HgMnH6 (C2/m) by r2SCAN+rVV10 => atomic volume 10.1 Å³/atom
Ba₂CuO₃ (No. 71), biaxially strained by -2.4% in the (001) plane by r2SCAN (remark: doubtful) => strain energy 10.98 meV/atom
Ta₇Co₆ (No. 166), at p = 3 GPa by PBEsol => mean density of states in a window of roughly ±0.4 eV centred on E_F 1.016 states/eV per atom
K2NiF4-type La₂NiO₄ by PBEsol+SOC (remark: not the ground state) => mean density of states in a window of roughly ±0.2 eV centred on E_F 0.243 states/eV per atom, max. atomic spin moment m_s 0.671 Bohr magnetons, largest single-atom μ_orb (magnitude) 0.021 Bohr magnetons [lab value: La2NiO4 (P42/ncm): ordered moment 1.7 μB (for Ni, roughly)]
Ba₄Pd₄Li₃AuZn₄ (No. 160) by PET-OMat-S (machine-learned potential) => formation enthalpy -0.46 eV/atom
TaTi2O6 (P312) by TPSS => mean density of states in a window of roughly ±0.2 eV centred on E_F 0.496 states/eV per atom, spin polarization ratio near the Fermi energy 79.41 %, max. atomic spin moment m_s 0.492 Bohr magnetons
Pd2Cu13 (P-1) by HISS => calculated band gap E_g 0.00 eV
Pt₇In (No. 225) by LDA (remark: doubtful) => mean density of states in a window of roughly ±0.2 eV centred on E_F 1.071 states/eV per atom